Simulation summary

DFT (LDA) predicts that Pb3SeO6 in P21/m (remark: doubtful: it includes the strain energy of another functional's geometry) has a heat of formation of -1.2 eV/atom.
PET-OMat-S (machine-learned potential) predicts that YVSe$_{2}$Te$_{2}$ in P-6m2 (remark: not the ground state; doubtful: it includes the strain energy of another functional's geometry) has a heat of formation of -0.7 eV/atom.
optB88-vdW gives RhIrNiAl in R3m a heat of formation of -0.2 eV/atom.
PET-OMat-S (machine-learned potential) gives sulvanite-type Cu$_{3}$NbS$_{4}$ a heat of formation of -0.6 eV/atom.
DFT (PBEsol) gives YSc$_{2}$GaN$_{4}$ in I4/mmm a heat of formation of -1.4 eV/atom.
DFT (PBE) predicts that Sc7InN8 in Cmmm (remark: doubtful: it includes the strain energy of another functional's geometry) has a heat of formation of -1.7 eV/atom.
DFT (PBE) predicts that GeSc$_{2}$Se$_{4}$ in I-4m2 has a heat of formation of -1.2 eV/atom.
DFT (LDA) gives Sn$_{3}$TeSe$_{5}$ in P31m (remark: doubtful: it includes the strain energy of another functional's geometry) a heat of formation of -0.3 eV/atom.
SevenNet-0 (machine-learned potential) gives wurtzite BeS in P6$_{3}$mc a heat of formation of -1.1 eV/atom. In experiments on BeS (F-43m), the formation enthalpy is -55.8 kcal/mol, or -1.21 eV/atom (298 K).
SevenNet-0 (machine-learned potential) predicts that PbZn$_{2}$S$_{2}$Se in P3m1 has a heat of formation of -0.6 eV/atom.
DFT (PBE) gives YSc$_{2}$InN$_{4}$ in I-4m2 (remark: doubtful: it includes the strain energy of another functional's geometry) a heat of formation of -1.2 eV/atom.
PET-MAD-S 1.6 (machine-learned potential) gives ScYN$_{2}$ in P3m1 a heat of formation of -1.9 eV/atom.
DFT (PBEsol) gives Ba$_{2}$BiNbO$_{6}$ in P4/mmm a heat of formation of -2.5 eV/atom.
DFT (PBE) gives HgCd2S3 in P63mc a heat of formation of -0.5 eV/atom.
MACE-MPA-0 (machine-learned potential) gives W$_{3}$ZrS$_{4}$Se$_{4}$ in P-6m2 (remark: doubtful: it includes the strain energy of another functional's geometry) a heat of formation of -0.7 eV/atom.
DFT (PBE) gives HfTiO$_{4}$ in P-42$_{1}$m a heat of formation of -3.3 eV/atom. Experimentally, HfTiO4 (orthorhombic alpha-PbO2 type, disordered, Pbcn) has a formation enthalpy of -2034 kJ/mol, or -3.513 eV/atom (powder, 298 K, oxide-melt solution calorimetry with tabulated oxide enthalpies).
DFT (PBE) gives TaRuN2 in P-6 a heat of formation of -0.3 eV/atom.
DFT (r2SCAN) predicts that an isolated sheet of TiCl$_{3}$ has a heat of formation of -1.9 eV/atom.
PET-OMat-S (machine-learned potential) predicts that Pb$_{5}$S$_{4}$Te in I-4m2 has a heat of formation of -0.4 eV/atom.
PBEsol+D3(BJ) predicts that BiSbSeTe$_{2}$ in R3m has a heat of formation of -0.3 eV/atom.
DFT (PBE) predicts that FePdGeSi in P2$_{1}$ has a heat of formation of -0.3 eV/atom.
DFT (PBEsol) predicts that Pb$_{2}$SnHfO$_{6}$ in P4/mmm has a heat of formation of -2.0 eV/atom.
DFT (LDA) predicts that Ag$_{6}$ZnIn in P4/mmm (remark: doubtful: it includes the strain energy of another functional's geometry) has a heat of formation of 0.0 eV/atom.
MACE-MPA-0 (machine-learned potential) gives FePdNi in Imm2 a heat of formation of 0.0 eV/atom.
PET-OMat-S (machine-learned potential) gives ReRu$_{2}$Si in Fm-3m a heat of formation of 0.2 eV/atom.
MACE-MPA-0 (machine-learned potential) gives Ni$_{2}$AuSn in Fm-3m a heat of formation of -0.1 eV/atom.
revPBE gives ZrNbSi$_{4}$ in F222 (remark: doubtful: it includes the strain energy of another functional's geometry) a heat of formation of -0.5 eV/atom.
MACE-MPA-0 (machine-learned potential) gives KSb2 in Fd-3m a heat of formation of -0.2 eV/atom.
DFT (r2SCAN) predicts that LaAu$_{3}$GeAl in P2/m (remark: doubtful: it includes the strain energy of another functional's geometry) has a heat of formation of -0.6 eV/atom.
DFT (PBE) predicts that ScAlO$_{3}$ in R3c (remark: doubtful: it includes the strain energy of another functional's geometry) has a heat of formation of -3.2 eV/atom.
DFT (PBEsol) gives NaBiS$_{2}$ in I4$_{1}$/amd a heat of formation of -0.8 eV/atom.
SevenNet-l3i5 (machine-learned potential) gives SnSi$_{3}$O$_{8}$ in R3m a heat of formation of -2.3 eV/atom.